We ran r²SCAN on Pd<sub>4</sub>Pt<sub>5</sub>Ge<sub>4</sub> [I4/m] and found that its volume per atom is 15.1 Å³/atom.
We ran r²SCAN on Pd<sub>8</sub>Ga<sub>2</sub>B [C2/m] and found that its volume per atom is 14.2 Å³/atom.
We ran r²SCAN on Y3CoSi3 [C2/m] and found that its volume per atom is 19.7 Å³/atom.
When K<sub>2</sub>LiMgCl<sub>5</sub> [Cmc2<sub>1</sub>] is calculated with r²SCAN+rVV10, the volume per atom is 24.2 Å³/atom.
We ran r²SCAN+rVV10 on C<sub>21</sub>H<sub>14</sub>F<sub>2</sub>O<sub>2</sub> [P-1] and found that its volume per atom is 9.7 Å³/atom.
When KAg2(SeO3)2 [P-1] is calculated with r²SCAN, the volume per atom is 15.9 Å³/atom.
When RbLiSrCl<sub>4</sub> [P2<sub>1</sub>/m] is calculated with r²SCAN+rVV10, the volume per atom is 27.1 Å³/atom.
When LiCr2(PO4)3 [Cc] is calculated with r²SCAN+U, the volume per atom is 11.6 Å³/atom.
When Ti<sub>2</sub>CrFeIr<sub>2</sub>Al<sub>2</sub> [P-4m2] is calculated with r²SCAN, the volume per atom is 13.9 Å³/atom.
When Ca<sub>16</sub>Mg<sub>3</sub>Sn<sub>13</sub> [Amm2] is calculated with r²SCAN, the volume per atom is 28.6 Å³/atom.
We ran r²SCAN on Sr<sub>6</sub>MgZn<sub>5</sub> [Cmmm] and found that its volume per atom is 30.4 Å³/atom.
We ran r²SCAN+rVV10 on Rb4MnS4 [P42/nmc] and found that its volume per atom is 31.4 Å³/atom.
When ZrAt<sub>2</sub>Br [Cmcm] is calculated with r²SCAN+rVV10, the volume per atom is 37.7 Å³/atom.
We ran r²SCAN on BaPd<sub>3</sub>Si [Imma] and found that its volume per atom is 20.9 Å³/atom.
When Ca<sub>16</sub>Mg<sub>12</sub>Pd [Cm] is calculated with r²SCAN, the volume per atom is 32.2 Å³/atom.
When TiPd5Au6 [Cmmm] is calculated with r²SCAN, the volume per atom is 16.1 Å³/atom.
We ran r²SCAN on Y<sub>3</sub>Cu<sub>2</sub>In<sub>3</sub> [P-62m] and found that its volume per atom is 22.9 Å³/atom.
When SrMg2Bi2 [P-3m1] is calculated with r²SCAN+rVV10, the volume per atom is 31.6 Å³/atom.
We ran r²SCAN on SrPdPt2Ga2 [P-3m1] and found that its volume per atom is 19.2 Å³/atom.
Experiment gives C10H6N2O4S (P-1) a volume of 11.03 Å³/atom (293 K, diffraction). When C<sub>10</sub>H<sub>6</sub>N<sub>2</sub>O<sub>4</sub>S [P-1] is calculated with r²SCAN+rVV10, the volume per atom is 10.3 Å³/atom.
We ran r²SCAN on HfZrTiNi<sub>2</sub>Pd<sub>2</sub>As<sub>4</sub> [Pm] and found that its volume per atom is 16.5 Å³/atom.
When C<sub>11</sub>H<sub>15</sub>CrN<sub>2</sub>O<sub>10</sub> [C2/c] is calculated with r²SCAN+rVV10, the volume per atom is 9.0 Å³/atom.
We ran r²SCAN on Gd3Sc2S7 [Cm] and found that its volume per atom is 21.7 Å³/atom.
We ran r²SCAN+rVV10 on NaAgCa2Br6 [R3] and found that its volume per atom is 29.7 Å³/atom.